We ran DFT-r2SCAN on BeZnS2 (I-42d, tetragonal) (calculated at 600 K) and found that its phonon thermal conductivity along the a axis is 9.0 W/mK, its lattice thermal conductivity κl in the b direction is 9.0 W/mK and its κL along c is 8.9 W/mK.
When IGZO (Cmcm, orthorhombic) (calculated at 300 K) is calculated with DFT-r2SCAN, the κph is 19 W/mK, the lattice thermal conductivity without isotope scattering is 19 W/mK, the polycrystalline lattice thermal conductivity (100 nm grain size) is 10 W/mK, the lattice thermal diffusivity is 6.9 mm²/s, the isochoric heat capacity Cv is 2.70 MJ/(m³ K) and the heat-capacity-weighted phonon–phonon linewidth in per cent of frequency is 1.6.
When As2O3 (P21) (at 300 K) is calculated with r²SCAN+rVV10, the lattice thermal conductivity κl in the b direction is 2.3 W/mK.
When La2B4O9 (P-1, triclinic) (calculated at 300 K) is calculated with DFT-r2SCAN, the κph is 5.6 W/mK, the lattice thermal conductivity without isotope scattering is 5.6 W/mK, the polycrystalline lattice thermal conductivity (100 nm grain size) is 3.5 W/mK, the lattice thermal diffusivity is 2.4 mm²/s, the isochoric heat capacity Cv is 2.35 MJ/(m³ K) and the heat-capacity-weighted phonon–phonon linewidth in per cent of frequency is 1.3.
When Lu15ScO24 (C2) (at 600 K) is calculated with DFT-r2SCAN, the κph is 5.2 W/mK, the lattice thermal conductivity without isotope scattering is 5.2 W/mK, the polycrystalline lattice thermal conductivity (100 nm grain size) is 3.3 W/mK, the lattice thermal diffusivity is 1.8 mm²/s, the isochoric heat capacity Cv is 2.84 MJ/(m³ K) and the heat-capacity-weighted phonon–phonon linewidth in per cent of frequency is 3.1.
When Sc4Y3LaO12 (Pm, monoclinic) (calculated at 600 K) is calculated with DFT-r2SCAN, the phonon thermal conductivity along the a axis is 1.9 W/mK, the lattice thermal conductivity κl in the b direction is 1.7 W/mK and the κL along c is 1.9 W/mK.
When Ba2ScAlSe5 (Cmc21) (at 600 K) is calculated with r²SCAN+rVV10, the phonon thermal conductivity along the a axis is 1.8 W/mK, the lattice thermal conductivity κl in the b direction is 0.56 W/mK and the κL along c is 0.74 W/mK.
When Mg3NF3 (Pm-3m, cubic) (calculated at 600 K) is calculated with DFT-r2SCAN, the κph is 8.6 W/mK, the lattice thermal conductivity without isotope scattering is 8.7 W/mK, the polycrystalline lattice thermal conductivity (100 nm grain size) is 6.2 W/mK, the lattice thermal diffusivity is 2.4 mm²/s, the isochoric heat capacity Cv is 3.66 MJ/(m³ K) and the heat-capacity-weighted phonon–phonon linewidth in per cent of frequency is 5.1.
When BeLi2SiS4 (I-4, tetragonal) (calculated at 300 K) is calculated with DFT-r2SCAN, the phonon thermal conductivity along the a axis is 15 W/mK, the lattice thermal conductivity κl in the b direction is 15 W/mK and the κL along c is 17 W/mK.
We ran DFT-r2SCAN on NaCaAsO4 (Pnma) (at 600 K) and found that its κph is 2.0 W/mK, its lattice thermal conductivity without isotope scattering is 2.0 W/mK, its polycrystalline lattice thermal conductivity (100 nm grain size) is 1.8 W/mK, its lattice thermal diffusivity is 0.75 mm²/s, its isochoric heat capacity Cv is 2.68 MJ/(m³ K) and its heat-capacity-weighted phonon–phonon linewidth in per cent of frequency is 5.9.
We ran DFT-r2SCAN on TiScSbO6 (P-31c, trigonal) (calculated at 300 K) and found that its phonon thermal conductivity along the a axis is 7.8 W/mK, its lattice thermal conductivity κl in the b direction is 7.8 W/mK and its κL along c is 6.4 W/mK.
We ran r²SCAN+U on FeSn(PO4)2 (P21/m) (at 600 K) and found that its phonon thermal conductivity along the a axis is 3.0 W/mK, its lattice thermal conductivity κl in the b direction is 3.1 W/mK and its κL along c is 2.6 W/mK.
When manganese thiophosphate (C2/m, monoclinic) (calculated at 300 K) is calculated with r²SCAN+rVV10, the κph is 5.0 W/mK, the lattice thermal conductivity without isotope scattering is 5.0 W/mK, the polycrystalline lattice thermal conductivity (100 nm grain size) is 3.0 W/mK, the lattice thermal diffusivity is 2.9 mm²/s, the isochoric heat capacity Cv is 1.74 MJ/(m³ K) and the heat-capacity-weighted phonon–phonon linewidth in per cent of frequency is 1.9. Experiment gives it a thermal conductivity of 1.1 W/(m K) (single crystal, along c, 300 K, time-resolved magneto-optical Kerr effect).
When SnMnAgSe4 (Imma, orthorhombic) (calculated at 300 K) is calculated with DFT-r2SCAN (remark: metallic, and in good metals electrons carry most of the heat; the lattice part leaves out scattering by electrons, so may be too high), the phonon thermal conductivity along the a axis is 1.6 W/mK, the lattice thermal conductivity κl in the b direction is 2.1 W/mK and the κL along c is 1.6 W/mK.
When Y2GeO5 (Pnma) (at 300 K) is calculated with DFT-r2SCAN, the phonon thermal conductivity along the a axis is 7.2 W/mK, the lattice thermal conductivity κl in the b direction is 12 W/mK and the κL along c is 6.9 W/mK.
When ScBiTe3 (R3m, rhombohedral) (calculated at 300 K) is calculated with r²SCAN+rVV10, the κph is 2.3 W/mK, the lattice thermal conductivity without isotope scattering is 2.4 W/mK, the polycrystalline lattice thermal conductivity (100 nm grain size) is 1.5 W/mK, the lattice thermal diffusivity is 1.9 mm²/s, the isochoric heat capacity Cv is 1.25 MJ/(m³ K) and the heat-capacity-weighted phonon–phonon linewidth in per cent of frequency is 1.8.